Task: estimate the r²SCAN+U result for Ba₃NiOs₂O₉ in P-3m1, No. 164.
Answer: largest atomic moment 1.75 μB, magnetisation 0.00 T and lead of parallel spins over the best other order -293 meV per magnetic atom

Task: estimate the r²SCAN+U result for K₂CoO₃ in P-1, No. 2.
Answer: largest atomic moment 2.84 μB, magnetisation 0.00 T and lead of parallel spins over the best other order -82.2 meV per magnetic atom

As measured, BaMnO3 (P63/mmc) has an ordered moment of 1.31 μB (for Mn, 1.7 K, neutron powder diffraction).
Q: What does PBE give for 2H-barium manganese trioxide in P6₃/mmc, No. 194?
A: The largest atomic moment is 2.20 μB, the magnetisation is 0.00 T and the lead of parallel spins over the best other order is -235 meV per magnetic atom.

Task: estimate the r2SCAN result for BaYCuFeO₅ in P4mm, No. 99.
Answer: largest atomic moment 3.56 μB, magnetisation 0.00 T and lead of parallel spins over the best other order -153 meV per magnetic atom

Task: estimate the r2SCAN result for Ag₃Cu₄F₁₂ in I4mm, No. 107 (remark: the magnetic order is undecided).
Answer: largest atomic moment 0.97 μB, magnetisation 0.03 T, size of the spin polarisation at Fermi level 6 % and lead of parallel spins over the best other order -20 meV per magnetic atom

Task: estimate the r2SCAN result for LiTcO(PO₄) in Cmme, No. 67.
Answer: largest atomic moment 1.43 μB, magnetisation 0.00 T and lead of parallel spins over the best other order -281 meV per magnetic atom

Q: What does HSE06 give for Cs2LiFeF6 in P-3m1?
A: The largest atomic moment is 4.10 μB, the magnetisation is 0.00 T and the lead of parallel spins over the best other order is 0.0 meV per magnetic atom.

Q: What does r2SCAN give for Gd₂PtAl₆Si₄ in R-3m, No. 166 (remark: the magnetic order is undecided)?
A: The largest atomic moment is 7.07 μB, the magnetisation is 0.65 T, the size of the spin polarisation at Fermi level is 8 % and the lead of parallel spins over the best other order is 1 meV per magnetic atom.